Calculated properties

[DFT-PBEsol] Ge5C3 (Pmm2, No. 25): E_form = 0.51 eV per atom
[MACE-MPA-0 (machine-learned potential)] Mn4GaAlB4 (manganese gallium aluminum boride) (Cmmm, No. 65), biaxially strained by +2% in the (010) plane, cell otherwise fixed: E(ε) − E(0) = 10.80 meV atom⁻¹, direction-averaged in-plane stress σip (positive for tension) = 8.895 GPa
[DFT-PBEsol] CSi5N8 (F-43m, No. 216): conduction-band effective mass = 0.47 m0
[DFT (LDA)] Ge3N2O3 (Cmc21): direction-averaged hole mass mh (harmonic mean) = 0.930 m0
[MACE-MPA-0 (machine-learned potential)] rock salt RbI (Fm-3m, No. 225): average volume per atom = 51.8 Å³ per atom [experimental value: volume 49.21 Å³/atom (diffraction)]
[DFT (LDA)] B2 TiRu (remark: doubtful): average band velocity magnitude at EF = 6.829 10⁵ m/s
[SevenNet-0 (machine-learned potential)] IrNi2Si6 (iridium nickel silicide) (P-3m1, No. 164): Hill-averaged shear modulus GH = 8.75 GPa, Hill Young's modulus EH = 25.78 GPa, elastic stiffness coefficient c11 = 166.8 GPa, elastic stiffness coefficient c12 = 159.5 GPa, elastic stiffness coefficient c13 = 147.2 GPa, elastic stiffness coefficient c33 = 224.4 GPa
[PET-MAD-S 1.6 (machine-learned potential)] RbLaZr2O6 (Amm2), +1.6% biaxial strain in the (001) plane: average volume per atom = 14.7 Å³ per atom
[rev-vdW-DF2] Ge2Ga2Te5 (P-3m1, No. 164), biaxially strained by +3% in the (0001) plane, cell otherwise fixed (remark: doubtful): density of states N(E) averaged over approximately EF ± 0.2 eV = 0.372 states/eV per atom, E(ε) − E(0) = 13.92 meV atom⁻¹
[HSE03] TiZr2S6 (titanium zirconium sulfide), ultrathin sheet, uniaxial strain of +1.2% in the sheet plane, transverse to the shortest primitive vector: calculated direct band gap = 1.313 eV
[DFT-PBEsol] MoSi4C5 (P3m1): density of states N(E) averaged over approximately EF ± 0.2 eV = 0.157 states/eV per atom
[PBEsol+D3(BJ)] cubic KCdF3 (Pm-3m, No. 221) (remark: without LO-TO splitting): maximum zone-center phonon frequency (no LO-TO splitting) = 459 cm^-1
[PET-OMAD-S (machine-learned potential)] ScSbSeSTe, sheet, -1% biaxial strain in its plane: E(ε) − E(0) = 1.542 meV atom⁻¹, average in-plane stress σ2D (+ tensile, − compressive) = -0.927 N/m
[DFT-PBE] RuCo (C2/m), +1.5% uniaxial strain along [010]: average volume per atom = 12.3 Å³ per atom
[SevenNet-0 (machine-learned potential)] intermetallic MnFeCo3Ni3 (R-3m, No. 166), (0001) in-plane biaxial strain of +1.6%: average volume per atom = 11.3 Å³ per atom
[DFT-PBEsol] Ag2GaAlS4 (silver gallium aluminum sulfide) (I-4, No. 82), (001) in-plane biaxial strain of +2.4% (remark: without LO-TO splitting): maximum zone-center phonon frequency (no LO-TO splitting) = 424 cm^-1
[DFT-PBE] InGa4AlN6 (indium gallium aluminum nitride) (Cm, No. 8): static k value = 11.1
[DFT (LDA)] ordered Ga0.5Al0.5As (P3m1, No. 156), P3m1 ordered phase, 17% dissimilar pairs (remark: doubtful: it includes the strain energy of another functional's geometry): E_form = -0.40 eV per atom
[DFT-PBE] chalcopyrite BeSiN2, at a pressure of 2.5 GPa: average volume per atom = 8.4 Å³ per atom [experimental value: BeSiN2 (Pna21) at ambient pressure: volume 8.36 Å³/atom (diffraction)]
[DFT-PBEsol] PbIn2O4 (lead indium oxide) (Ama2, No. 40), +0.75% shear deformation between [001] and [010]: E(ε) − E(0) = 0.040 meV atom⁻¹, shear stress component = 0.083 GPa
[DFT-PBEsol] Hf5SiN8 (R-3m, No. 166), at a pressure of 15 GPa: calculated E_gap = 0.82 eV
[LAK] Ti2CN (Cmmm, No. 65): density of states N(E) averaged over approximately EF ± 0.4 eV = 0.290 states/eV per atom
[SCAN] La2MnAlO6 (lanthanum manganese aluminum oxide) (P4/mmm, No. 123), at a pressure of 16 GPa: density of states N(E) averaged over approximately EF ± 0.2 eV = 0.191 states/eV per atom, largest local spin magnetic moment μ_spin = 3.059 μ_B
[DFT-PBEsol] Cs2SnGeBr3Cl3 (Pmmm), -1.5% biaxial strain in the (001) plane: calculated E_gap = 0.00 eV